| formula | space group | case | functional | remark | calculated band gap [eV] | lab value |
|---|---|---|---|---|---|---|
| RuInKH6 | P312, no. 149 | - | GGA-PBEsol | - | 2.12 | - |
| germanium diselenide | I4_1/amd, no. 141 | - | HISS | - | 0.00 | GeSe2 (amorphous, glass): optical gap = 2.24 eV (approximate) |
| LiNaKAs | R3m, no. 160 | - | HSE | - | 0.56 | - |
| Mo2TiSi2C5 | R3m, no. 160 | - | optPBE-vdW | - | 0.00 | - |
| Rb2TeO2F4 | I4/m, no. 87 | -2.4% uniaxial deformation along [001] | r²SCAN | - | 4.08 | - |
| TiV3 | Cmcm | - | r²SCAN | - | 0.00 | - |
| silicon phosphide | R3m, no. 160 | - | GW (G₀W₀@r2SCAN) | - | 0.99 | SiP (Cmc21): band gap = 1.71 eV |
| Ti6PdAs2 | P-62m | - | r²SCAN | - | 0.00 | - |
| h-boron nitride | - | +1.5% [0001]/[1-100] shear strain | HSE | - | 5.53 | unstrained BN (hexagonal, P63/mmc): band gap = 6.4 eV (approximate) |
| AlGa3P2As2 | P3m1, no. 156 | - | r2SCAN+rVV10 | - | 1.42 | - |
| hexagonal WSi2 | P6222 | -0.8% uniaxial strain along [11-20] | M06-HF | - | 4.93 | WSi2 (hexagonal, P6222): band gap = 0.4 eV (film, resistivity vs temperature) |
| NiAs-type BaO | P63/mmc | -1.2% uniaxial strain along [1-100] | GGA-PBEsol | - | 2.42 | unstrained BaO (Fm-3m): band gap = 4.2 eV (single crystal) |
| ZnHgBeTe3 | Imm2, no. 44 | - | MS0 | - | 1.08 | - |
| cubic cesium germanium bromide | Pm-3m, no. 221 | - | HSE | - | 1.11 | - |
| CrC4 | P4/mnc, no. 128 | - | HSE | doubtful | 0.00 | - |
| spinel cadmium indate | Fd-3m, no. 227 | - | HSE | - | 2.53 | - |
| CaCuZnAl | R3m | - | HSE | - | 0.00 | - |
| InLi2Ca | Fm-3m, no. 225 | cell parameters taken from CaAu2In | GGA-PBEsol | - | 0.00 | - |
| MnNaSb | P4/nmm, no. 129 | -0.5% uniaxial deformation along [100] | HSE | - | 1.70 | - |
| BiInS3 | Cmc2_1, no. 36 | - | r2SCAN+D3(BJ) | - | 1.76 | BiInS3 (Pnma): band gap = 1.3 eV (film, 500 nm, optical absorption) |
| tetragonal diiron boride | I4/mcm, no. 140 | P = 8 GPa | r2SCAN+SOC | - | 0.00 | Fe2B (I4/mcm) at ambient pressure: band gap = 0 eV (a metal, no gap) |
| Y6P3TeSe2 | C2/m, no. 12 | cell parameters taken from Sc6P3TeSe2 | r²SCAN | - | 0.00 | - |
| Cu2ZrHf | P4mm, no. 99 | - | r2SCAN+SOC | - | 0.00 | - |
| RuSc6P2 | P-62m, no. 189 | - | N12 | - | 0.00 | - |